Computed values

Task: estimate the HSE06 hybrid DFT result for Cs<sub>2</sub>YbCl<sub>4</sub> [No. 139] (under 1.5 GPa).
Answer: lowest optical phonon at the zone centre (negative if imaginary) 39.09 cm⁻¹

Task: estimate the MACE-MPA-0 (machine-learned potential) result for Mg<sub>2</sub>ZnCo<sub>2</sub>O<sub>5</sub> [No. 44].
Answer: lowest optical phonon at the zone centre (negative if imaginary) 91.84 cm⁻¹

Task: estimate the HSE06 hybrid DFT result for NbPtAl<sub>2</sub> [No. 123] (uniaxially strained by +0.75% along [001]).
Answer: calculated band gap 0.00 eV

Q: What does r2SCAN meta-GGA give for W<sub>4</sub>C<sub>2</sub>SiGe [No. 187]?
A: The calculated band gap is 0.00 eV.

Q: What does PET-OMat-S (machine-learned potential) give for Bi<sub>2</sub>O<sub>2</sub>S [No. 164] ((0001) plane strained biaxially by +2%)?
A: The volume is 19.2 Å³/atom.

Q: What does r2SCAN meta-GGA give for SnSi2 [Imma] (at 1 GPa)?
A: The density of states within about 0.2 eV of the Fermi level is 0.083 states/eV per atom.

Q: What does DFT (PBEsol) give for LaPt4Al3 [R-3m] (+0.75% biaxial strain in the (11-20) plane)?
A: The volume is 17.5 Å³/atom.

Q: What does AM05 give for ordered Pt<sub>5</sub>Si<sub>0.5</sub>Ge<sub>0.5</sub> [No. 2]?
A: The density of states within about 0.4 eV of the Fermi level is 0.821 states/eV per atom.

Task: estimate the r2SCAN meta-GGA result for RuWO5 [Amm2].
Answer: lowest optical phonon at the zone centre (negative if imaginary) 70.69 cm⁻¹

Q: What does r2SCAN meta-GGA give for ordered Sn<sub>0.125</sub>Ge<sub>0.125</sub>Si<sub>0.75</sub> [No. 111] ((001) plane strained biaxially by +1.2%)?
A: The strain normal to the (001) plane is -0.914 %.

Task: estimate the B3LYP+SOC result for Na<sub>8</sub>SF<sub>6</sub> [No. 148] (constrained to the Ag<sub>8</sub>SF<sub>6</sub> lattice).
Answer: calculated smallest direct gap 3.973 eV

Q: What does HSE06 hybrid DFT give for chalcopyrite CdSiAs<sub>2</sub>?
A: The calculated band gap is 1.42 eV.
Experimentally, it has a band gap of 1.55 eV (chalcopyrite, at Γ).

Q: What does rMS-RPBEl give for TiTaMnNi [No. 216]?
A: The volume is 13.7 Å³/atom.

Task: estimate the r²SCAN+SOC result for Au<sub>3</sub>In [No. 139].
Answer: volume 18.2 Å³/atom
Measurements on Au3In (Pmmn) find a volume of 17.98 Å³/atom (diffraction).

Task: estimate the PET-OMAD-S+D3(BJ) (machine-learned potential) result for AgAlO<sub>2</sub> [No. 33] (under +1.2% shear between [001] and [010]).
Answer: energy relative to the unstrained cell 0.167 meV/atom and shear stress 0.350 GPa

Q: What does r²SCAN0 give for SrMgTe<sub>2</sub> [No. 166]?
A: The calculated smallest direct gap is 3.905 eV.

Task: estimate the DFT (PBEsol) result for PtSiS [Pca21].
Answer: electron effective mass 0.28 m_e

Task: estimate the HSE06 hybrid DFT result for ThNF [No. 166] ((0001) plane strained biaxially by +2.25%) (remark: without LO-TO splitting).
Answer: highest zone-center phonon 588 cm-1

Q: What does AK13 give for BaSrTe2 [R3m]?
A: The hole mass (harmonic mean over directions) is 0.606 m_e.

Q: What does rVV10 give for alpha-O [C2/m] (at 4.5 GPa) (remark: doubtful)?
A: The mean distance to the nearest neighbour is 1.225 Å, the shortest distance from O to its first shell of neighbours is 1.225 Å, the longest distance from O to its first shell of neighbours is 1.225 Å and the change in volume is -25.55 %.

Q: What does HSE06 hybrid DFT give for MgGaInSe<sub>2</sub>Te<sub>2</sub> [No. 5]?
A: The calculated band gap is 1.95 eV.

Task: estimate the r2SCAN meta-GGA result for YZrSnC [No. 164] (constrained to the ScZrSnC lattice).
Answer: calculated band gap 0.00 eV

Task: estimate the DFT-LDA result for ordered Sn<sub>0.5</sub>Ge<sub>0.5</sub>Pb<sub>3</sub> [No. 156].
Answer: lowest optical phonon at the zone centre (negative if imaginary) 15.81 cm⁻¹

Q: What does r²SCAN+SOC give for Hf<sub>2</sub>CSn MAX phase (under +4.5% shear between [1-100] and [0001])?
A: The density of states within about 0.2 eV of the Fermi level is 0.361 states/eV per atom.